With PBEsol, we obtain for Ga4AlAs4Sb (Imm2) (remark: doubtful: the gap is so narrow that the bands may be crossed or inverted) a calculated smallest direct gap of 0.040 eV.
Calculations on ZrPbO3 (Amm2) (-0.75% [010] uniaxial strain) with GLLB-SC yield a calculated smallest direct gap of 5.005 eV.
As measured, PtS (tetragonal, B17, P42/mmc) has a band gap of 0.64 eV (polycrystal, thermal gap, p-type). With r²SCAN, we obtain for PtS (P42/mmc) (biaxial ε_∥ = +0.75%, (001) plane) a calculated smallest direct gap of 0.803 eV.
Calculations on PtCsRbI6 (F-43m) with HSE06@PBE yield a calculated smallest direct gap of 1.088 eV.
In the lab, SnO2 (P42/mnm) shows a band gap of 3.7 eV (n-type). With GW (G0W0@PBE), we obtain for anatase-type SnO2 (I41/amd) a calculated smallest direct gap of 3.878 eV.
With HSEsol, we obtain for a sheet of HAlO2 (+2.4% uniaxial strain in its plane, at right angles to a shortest lattice vector) (remark: doubtful: the run may have ended in a false, metastable or unconverged electronic or spin state) a calculated smallest direct gap of 5.895 eV.
When Al0.8Ga0.2Sb (alloy, F-43m) is measured, the band gap is 1.49 eV (300 K, cast ingot, p-type 8.6e17 to 2.8e18 cm-3, optical). Calculations on Al4GaSb5 (R3m) (biaxial ε_∥ = +1.5%, (0001) plane) with revTPSS yield a calculated smallest direct gap of 0.391 eV.
In experiments on Cu2Se (α, Fm-3m), the band gap is 1.25 eV. With GW (G0W0@LDA), we obtain for Cu2Se (Pn-3m) a calculated smallest direct gap of 2.593 eV.
Calculations on a two-dimensional crystal of BiSbSe3 with PBE0@PBE yield a calculated smallest direct gap of 2.057 eV.
Calculations on Sb4S4BrI3 (Pm) (+0.5% [001] uniaxial strain) with PBE+D3(BJ) yield a calculated smallest direct gap of 1.498 eV.
With GFN1-xTB (tight binding), we obtain for AlB5N6 (Amm2) (remark: doubtful: it relaxed to a cell whose proportions differ from the given one's by over 8%) a calculated smallest direct gap of 1.788 eV.
Experiment gives Zn3CdO4 (alloy, P63mc) a band gap of 2.46 eV (film, near-band-edge luminescence). Calculations on Zn3CdO4 (P3m1) (ε_biax = +1.5% in the (0001) plane, all other strains zero) with HSE06@PBE yield a calculated smallest direct gap of 1.719 eV.
Calculations on Al3PAsSb (P3m1) (ε_biax = -4.5% in the (0001) plane, all other strains zero) with r²SCAN (remark: doubtful: the gap is so narrow that the bands may be crossed or inverted) yield a calculated smallest direct gap of 1.307 eV.
Calculations on TiHfPb2O6 (P4mm) with B3LYP yield a calculated smallest direct gap of 4.365 eV.
Calculations on GaScN2 (R-3m) (biaxial ε_∥ = +0.5%, (10-10) plane) with GW (G0W0@PBE) yield a calculated smallest direct gap of 3.663 eV.
Experiment gives Cu2S (monoclinic low chalcocite, P21/c) a smallest direct gap of 1.47 eV (nanostructure, film, UV-visible reflectance). Calculations on tetragonal Cu2S with PBE0 yield a calculated smallest direct gap of 2.580 eV.
Calculations on ZnCdMg4O6 (P2/m) with HSE06@PBE yield a calculated smallest direct gap of 4.218 eV.
With HSE06, we obtain for a two-dimensional crystal of Sn2ZrHfS8 a calculated smallest direct gap of 2.412 eV.
Calculations on GaIn3Cu4O8 (P2/m) (+2% [100] uniaxial strain) with HSE06 yield a calculated smallest direct gap of 1.919 eV.
Calculations on Pb3S2Se (P-3m1) (+1.5% uniaxial strain along [11-20]) with r²SCAN yield a calculated smallest direct gap of 0.532 eV.
With PW91, we obtain for La4Se3S2O2 (Amm2) (under 0.5 GPa) a calculated smallest direct gap of 1.043 eV.
With HSE06@PBE, we obtain for B4SbAs2P (P-42m) a calculated smallest direct gap of 1.627 eV.
Calculations on Mo4Se3S5 (Cm) (-1.2% biaxial strain in the (100) plane) with LDA yield a calculated smallest direct gap of 1.345 eV.
In experiments on Bi2Te3 (R-3m), the smallest direct gap is 0.18 eV. With HSEsol, we obtain for Bi2Te3 (R-3m) a calculated smallest direct gap of 0.558 eV.